DFT results

- Al6As5P [P31m]: DFT (PBE) volume 23 Å³/atom
- AsGa2InP2 [Imm2]: DFT (PBEsol) volume 23 Å³/atom
- O5Pb2STi2 [Amm2]: PBE+U volume 16 Å³/atom
- tungsten carbide [Fm-3m]: PET-OMat-S (machine-learned potential) volume 11 Å³/atom; vs observed: WC (P-6m2): volume 10.38 Å³/atom (300 K, diffraction)
- B4V3 [Immm]: DFT (PBEsol) volume 8 Å³/atom; vs observed: volume 8.52 Å³/atom (diffraction)
- ordered CoAl0.5Ga0.5 [P4/mmm]: DFT (PBE) volume 12 Å³/atom
- LaLuTa2O8 [P2]: DFT (PBEsol) volume 13 Å³/atom
- rubidium trisulfide [Cmc2_1]: PET-OMAD-S (machine-learned potential) volume 29 Å³/atom; vs observed: volume 30.28 Å³/atom (diffraction)
- Cs2GeF6 [Fm-3m]: PBE+D3(BJ) volume 21 Å³/atom; vs observed: volume 20.18 Å³/atom (diffraction)
- NbReS8W2 [Pmm2]: r²SCAN+D3(BJ) volume 18 Å³/atom
- FeLiSSe [P3m1]: PET-OMat-S (machine-learned potential) volume 21 Å³/atom
- ZnAl3C3 [R3m]: PET-OMAD-S (machine-learned potential) volume 12 Å³/atom
- NS2SeTl3 [Cm]: PET-MAD-S 1.6 (machine-learned potential) (remark: doubtful: it relaxed to a cell whose proportions differ from the given one's by over 8%) volume 25 Å³/atom
- La3YO6 [R-3]: MACE-MPA-0 (machine-learned potential) volume 18 Å³/atom
- In3Ni2 [P-3m1]: SevenNet-l3i5 (machine-learned potential) volume 18 Å³/atom; vs observed: volume 17.65 Å³/atom (diffraction)
- high quartz (silica): SevenNet-l3i5 (machine-learned potential) volume 14 Å³/atom; vs observed: volume 13.23 Å³/atom (diffraction)
- In3BNP3 [Amm2]: DFT (r2SCAN) volume 19 Å³/atom
- Hf4CN3 [Pm-3m]: PET-MAD-S 1.6 (machine-learned potential) volume 12 Å³/atom
- AsGa2In2Sb3 [Cm]: r²SCAN+D3(BJ) volume 30 Å³/atom
- PSY2 [P4/mmm]: DFT (LDA) volume 21 Å³/atom
- MoO10Pb4W [Cm]: DFT (r2SCAN) volume 17 Å³/atom
- Mn3Sn [P6_3/mmc]: MACE-MPA-0 (machine-learned potential) volume 14 Å³/atom
- Br6Cl6KRb3Se2 [R3m]: r²SCAN+D3(BJ) volume 30 Å³/atom
- NiPtSi2 [Pmn2_1]: DFT (PBEsol) volume 13 Å³/atom
- NbRu3Ti2 [Cmmm]: PET-OMAD-S (machine-learned potential) volume 15 Å³/atom
- Br2ClCs2I3Mg2 [Pm]: MACE-MPA-0 (machine-learned potential) volume 39 Å³/atom
- GaN10Sc8Y [P2/m]: PET-MAD-S 1.6 (machine-learned potential) volume 11 Å³/atom
- GeSiTi [Fdd2]: PW91 volume 15 Å³/atom
- N4PSc5 [I4/m]: MACE-MPA-0 (machine-learned potential) volume 13 Å³/atom
- palladium diantimonide [Pa-3]: DFT (PBE) volume 24 Å³/atom; vs observed: volume 22.51 Å³/atom (diffraction)
- CrMoO12W2 [P4]: DFT (PBEsol) volume 13 Å³/atom
- MgO6Si2Sn [C2/c]: MACE-MPA-0 (machine-learned potential) volume 12 Å³/atom